CaHg2P2 (I4/mmm) by DFT-LDA => ΔEf -0.31 eV atom⁻¹
CrB-type CuZr, -3% (100) biaxial strain by PET-OMat-S (machine-learned potential) => ΔE vs. the undeformed cell 12.38 meV per atom, direction-averaged in-plane stress σip (positive for tension) -3.400 GPa
Ba2BiNbO6 (P4/mmm, No. 123), pressurized to 5 GPa by GGA-PBEsol => computed bandgap 0.00 eV [lab value: Ba2BiNbO6 (double perovskite, R-3): band gap = 2.8 eV (film, 300 K, UV-vis-NIR absorption)]
berlinite (AlPO4), pressurized to 10 GPa by GGA-PBEsol (remark: doubtful) => hole effective mass (harmonic mean over directions) 3.649 m_e
LiMg2Pt (Fm-3m, No. 225) by DFT-LDA => lowest optical phonon frequency at Γ (imaginary shown as negative) 168.6 1/cm
TaW3S8 (Imm2, No. 44) by GFN1-xTB (tight binding) => lowest optical phonon frequency at Γ (imaginary shown as negative) 20.89 1/cm
ordered LuGa0.5Al0.5O3 (Cm, No. 8) by SevenNet-l3i5 (machine-learned potential) => shear modulus (VRH average) 57.27 GPa, E_Hill 147.5 GPa, Hill-averaged Poisson ratio 0.288, vL (polycrystal) 5.065 km s⁻¹, vt (polycrystal) 2.765 km s⁻¹, elastic Debye temperature θD 400.7 K
CrOsO6 (P4/mbm), -1% biaxial strain in the (001) plane by r²SCAN => unit cell dimension a 5.040 Å, cell length c 7.344 Å, crystallographic density Dx 6.021 g/cm^3, mean nearest-neighbor separation 1.826 Å, shortest O–X distance (X in the first shell) 1.810 Å, longest O bond length in the first coordination shell 1.861 Å
CsOs2O6 (Fd-3m), at 3 GPa by GGA-PBEsol => computed bandgap 0.00 eV [lab value: CsOs2O6 (β-pyrochlore, Fd-3m) at ambient pressure: band gap = 0 eV (a metal, no gap)]
HfGeSi4N8 (Pm, No. 6), +1.2% (001) biaxial strain by GFN1-xTB (tight binding) => cell volume per atom 12.3 Å³/atom
NiY2O4 (I4/mmm, No. 139) by r²SCAN => unit cell dimension a 3.772 Å, cell length c 11.76 Å, crystallographic density Dx 5.965 g/cm^3, mean nearest-neighbor separation 2.032 Å
ordered In0.5Ga0.5S0.5Se0.5, atomically thin sheet by HSE (remark: doubtful) => ionisation energy 6.90 eV
ordered Mg0.5Hg0.5In2S4 (F-43m, No. 216) by r²SCAN => computed minimum direct band gap 1.540 eV
Al2CS (R3m, No. 160), ε = +2% along [11-20], all other strain components zero by DFT-LDA (remark: without LO-TO splitting) => top zone-centre optical mode 743 1/cm
Ca3CSe (Pm-3m, No. 221), constrained to the Ca3CTe lattice by GGA-PBEsol => lowest optical phonon frequency at Γ (imaginary shown as negative) -52.68 1/cm
TaNbO5 (P21/m, No. 11), shear strain of +2.25% between the [100] and [010] directions by r²SCAN => computed minimum direct band gap 3.147 eV
AlIn3P2As2 (Pm) by PET-OMAD-S (machine-learned potential) => ΔEf -0.27 eV atom⁻¹
W2MoReS8 (P-6m2, No. 187) by r2SCAN+rVV10 => average DOS within approximately ±0.4 eV of the Fermi level 0.241 states/eV per atom
ordered Hf0.25Ti0.75 (P4/mmm, No. 123) by r²SCAN (remark: without LO-TO splitting) => top zone-centre optical mode 218 1/cm
NbMoS4 (P-6m2, No. 187), -0.5% uniaxial deformation along [1-100] by GFN1-xTB (tight binding) => computed bandgap 0.00 eV
NaAs (P4/mmm, No. 123) by GGA-PBEsol => crystallographic density Dx 4.120 g/cm^3, mean nearest-neighbor separation 2.956 Å, unit cell dimension a 2.956 Å, cell length c 4.517 Å, average As-site bond length (12 nearest neighbors) 3.037 Å
cubic SrVO3 (Pm-3m, No. 221), +0.5% (111) biaxial strain by PW91 => average DOS within approximately ±0.2 eV of the Fermi level 0.321 states/eV per atom, maximum local spin moment 0.000 Bohr magnetons
Al2MnCu (P4/mmm, No. 123) by GGA-PBEsol => average DOS within approximately ±0.2 eV of the Fermi level 0.410 states/eV per atom, ⟨vF⟩ 4.389 10⁵ m/s, spin polarization ratio near the Fermi energy -4.56 %, maximum local spin moment 2.205 Bohr magnetons
Ru2AsS (Pmm2, No. 25) by SevenNet-0 (machine-learned potential) (remark: doubtful: it relaxed to a cell whose proportions differ from the given one's by over 8%) => cell volume per atom 15.2 Å³/atom